We ran r²SCAN, without spin-orbit coupling, over all directions on Ra2PbTiO6 (space group Fm-3m) and found that its CBM effective mass is 0.38 mₑ.

When TlInF6 (space group R-3) is calculated with r²SCAN, without spin-orbit coupling, the CBM effective mass is 0.55 mₑ.

We ran HSE06 with spin-orbit coupling where it matters, over all directions on LiBiSe2 (space group Fd-3m) and found that its CBM effective mass is 0.78 mₑ.

We ran HSE06 with spin-orbit coupling where it matters on HgGeF6 (space group P-1) and found that its CBM effective mass is 0.47 mₑ.

We ran HSE06 with spin-orbit coupling where it matters, over all directions on Ba3Si4P6 (space group P21/m) and found that its CBM effective mass is 0.41 mₑ.

We ran r²SCAN, without spin-orbit coupling, over all directions on Na2GeS3 (space group Aea2) and found that its CBM effective mass is 0.72 mₑ.

We ran HSE06 with spin-orbit coupling where it matters on Bi2S3 (space group C2/m) and found that its CBM effective mass is 0.39 mₑ. When Bi2S3 (Pnma) is measured, the electron mass is 0.76 m_e (polycrystal, 3.4e+19 carriers per cm³, 295 K).

When Tl2BaTe2 (space group R-3m) is calculated with HSE06 with spin-orbit coupling where it matters, over all directions, the CBM effective mass is 0.41 mₑ.